Simulation summary

naquite (iron monosilicide), P = 4 GPa by PBE → mean atomic volume 10.8 A^3/atom
GeScGa3Te7 [P3m1] by r2SCAN+rVV10 → mean atomic volume 27.7 A^3/atom
BiLiSe2 [R3m, rhombohedral] by PBEsol → mean atomic volume 29.5 A^3/atom
MoO9Te2 [P-3m1, trigonal] by PBEsol → mean atomic volume 13.5 A^3/atom
SiC [P-6m2] by GFN1-xTB (tight binding) → mean atomic volume 9.8 A^3/atom [experiment: SiC (27-layer polytype, R3m): volume 10.34 Å³/atom (diffraction)]
O6PbRu2Sr [Fm-3m, cubic], P = 3 GPa by PBEsol → mean atomic volume 11.9 A^3/atom
CuO3Zn2 [I-4m2, tetragonal] by PBEsol → mean atomic volume 11.6 A^3/atom
defect chalcopyrite zinc thiogallate, +2% isotropic strain within the (001) plane by AM05 → mean atomic volume 21.2 A^3/atom
Zn7S5Se2 [I-4m2] by Stillinger-Weber (force field) → mean atomic volume 20.7 A^3/atom
Cd4S3Se [Pm] by PET-MAD-S 1.6 (machine-learned potential) → mean atomic volume 26.2 A^3/atom
MgSnO3 (magnesium metastannate) [C2/m, monoclinic] by PBE → mean atomic volume 13.2 A^3/atom
CaIn2 [Fd-3m, cubic] by PBEsol → mean atomic volume 26.3 A^3/atom